Task: estimate the r²SCAN result for olivine Fe₂SiSe₄.
Answer: volume per atom 21.3 Å3/atom

Q: What does r²SCAN give for orthorhombic barium dihydride?
A: The volume per atom is 18.5 Å3/atom.
When it is measured, the volume is 18.54 Å³/atom (diffraction).

Q: What does r²SCAN give for Zr3Ta3N (Fd-3m)?
A: The volume per atom is 18.0 Å3/atom.

Q: What does r²SCAN give for RbBa2IrO6 (P21/c)?
A: The volume per atom is 17.1 Å3/atom.

Q: What does OFR2 give for Hf₃TaFe₄ (P4/mmm)?
A: The volume per atom is 14.8 Å3/atom.

Q: What does r²SCAN give for SrCaGa₄O₈ (Imm2)?
A: The volume per atom is 13.5 Å3/atom.

Task: estimate the r²SCAN result for Zr3CBi (Cmcm).
Answer: volume per atom 19.5 Å3/atom

Task: estimate the r²SCAN result for TiTa3 (Amm2).
Answer: volume per atom 17.8 Å3/atom

Task: estimate the r²SCAN result for Sr₄Cd₃Si₅ (P6̄m2).
Answer: volume per atom 26.0 Å3/atom

Task: estimate the r²SCAN result for indium(II) sulfide (Pnnm).
Answer: volume per atom 24.8 Å3/atom
In the lab, it shows a volume of 23.29 Å³/atom (diffraction).

Task: estimate the r²SCAN result for Y₂Rh (Pnma) (spin polarization neglected).
Answer: volume per atom 24.6 Å3/atom

Q: What does r²SCAN give for Ba₃Pd₄As₄ (Pmmm)?
A: The volume per atom is 23.6 Å3/atom.